Computed values

MS1 predicts that Mg2SiO4 [Cmc21] has a volume of 9 A^3/atom. In the lab, Mg2SiO4 (Pnma) shows a volume of 10.37 Å³/atom (diffraction). HSE12 gives Co2HfGa [P4/mmm] a volume of 13 A^3/atom.